Computed values

We ran DFT-PBEsol on an atomically thin sheet of PbP and found that its electron affinity is 4.73 eV.
When Sc2InAl2N5 [R-3m] (R-3m ordering, 0% unlike pairs) is calculated with DFT-r2SCAN, the calculated band gap is 1.85 eV.
We ran DFT-r2SCAN on NaH [Fm-3m] and found that its volume is 13.7 Å³/atom. When NaH (Fm-3m) is measured, the volume is 14.53 Å³/atom (diffraction).
We ran r²SCAN+D3(BJ) on 1T-SnSe2 [P-3m1] (+5.4% shear strain between [1-100] and [0001]) and found that its lowest optical phonon at the zone centre (negative if imaginary) is 120.6 cm⁻¹.
We ran vdW-DF-cx on Hf2Zr3Ti3N8 [P2/m] and found that its volume is 11.0 Å³/atom.
We ran DFT-PBE on B2NP [P3m1] and found that its hole mass (harmonic mean over directions) is 0.327 m_e, its shear modulus (Hill average) is 185.0 GPa, its Young's modulus (Hill average) is 430.8 GPa, its elastic constant C11 is 443.6 GPa and its elastic constant C12 is 94.83 GPa.
When As2AlB3N6 [P3m1] (at p = 2 GPa) is calculated with r²SCAN+D3(BJ), the density of states within about 0.4 eV of the Fermi level is 0.176 states/eV per atom.
We ran DFT-PBE on LiPrTl2 [R-3m] (ε_biax = -3.6% in the (10-10) plane, all other strains zero) and found that its density of states within about 0.4 eV of the Fermi level is 1.593 states/eV per atom, its largest spin moment on one atom is 2.115 μB, its energy relative to the unstrained cell is 39.81 meV/atom and its mean in-plane stress, positive in tension is -3.401 GPa.
When AgCuCl2 [R-3m] is calculated with PET-OMat-S (machine-learned potential), the formation energy is -0.46 eV/atom.
When ZrNbC2 [P4/mmm] is calculated with PET-MAD-S 1.6 (machine-learned potential), the elastic constant C44 is 140.0 GPa, the Poisson's ratio (Hill average) is 0.222, the longitudinal speed of sound in a polycrystal is 8.142 km/s, the transverse speed of sound in a polycrystal is 4.867 km/s and the elastic Debye temperature is 698.8 K.
We ran GW (G₀W₀@PBE) on MgZnO2 [P3m1] (at p = 4 GPa) and found that its calculated band gap is 3.57 eV. As measured, Mg0.5Zn0.5O (alloy) has a band gap of 4.5 eV (film, metastable solid solution).
When Sn2WO5 [C2/m] is calculated with DFT-PBEsol, the formation energy is -1.73 eV/atom.